Simulation summary

LaLuGa₂O₆ (I4̄2m) was studied in HSE06, where its theoretical minimum direct energy gap equals 5.352 eV.

ordered In₀.₅Al₀.₅Sb (P4̄m2) was studied in PBE0@PBE, where its theoretical minimum direct energy gap equals 1.784 eV.

Pb2TiSnO6 (Pmm2) (+0.5% biaxial strain in the (010) plane) was studied in r2SCAN0, where its theoretical minimum direct energy gap equals 4.136 eV.

Within HSEsol, CdSnO₂ (P4/nmm) is found to have a theoretical minimum direct energy gap of 1.720 eV.

Ge₂SiN₄ (Cc) (under +1.12% shear between [010] and [001]) was studied in optB88-vdW, where its theoretical minimum direct energy gap equals 2.823 eV.

Within r2SCAN, PbMg₃S₄ (R3m) (under 4 GPa pressure) is found to have a theoretical minimum direct energy gap of 1.865 eV.

In experiments on unstrained Si3N4 (Fd-3m), the band gap is 4.85 eV (powder, soft X-ray emission and absorption). β-Si₃N₄ (+3% [112̄0] uniaxial strain) was studied in PBE0@PBE, where its theoretical minimum direct energy gap equals 6.688 eV.

ordered MgSn₀.₅Si₀.₅O₃ (Cm) was studied in HSE03, where its theoretical minimum direct energy gap equals 3.819 eV.

Measurements on MgO (rock-salt, Fm-3m) find a band gap of 7.8 eV (approximate). Within PBE, wurtzite MgO (P63mc) is found to have a theoretical minimum direct energy gap of 3.109 eV.

Within r2SCAN+rVV10, NaCaLaCl6 (P312) is found to have a theoretical minimum direct energy gap of 5.035 eV.

Within r2SCAN, SrFe₂HfO₆ (R3) (+2% (0001) biaxial strain) is found to have a theoretical minimum direct energy gap of 1.895 eV.

Experiment gives unstrained BaTiO3 (tetragonal, P4mm) a smallest direct gap of 3.05 eV (single crystal, 298 K, from k^2 extrapolation, optical absorption edge). Within LDA, orthorhombic BaTiO₃ (-1.5% (010) biaxial strain) is found to have a theoretical minimum direct energy gap of 2.304 eV.

Ca₂NH (P3̄m1) (-3% [0001] uniaxial strain) was studied in PBE0, where its theoretical minimum direct energy gap equals 3.367 eV.

Experiment gives HfO2 (monoclinic, P21/c) a smallest direct gap of 5.61 eV (powder, 300 K, diffuse reflectance). Within GW (G₀W₀@PBE), ferroelectric orthorhombic HfO₂ is found to have a theoretical minimum direct energy gap of 6.183 eV.

Within WC, Bi3AlO6 (R3) (+3% biaxial strain in the (0001) plane, other dimensions held) is found to have a theoretical minimum direct energy gap of 2.374 eV.

KMgYN2 (P-4m2) (at 2 GPa) was studied in PBEsol, where its theoretical minimum direct energy gap equals 1.664 eV.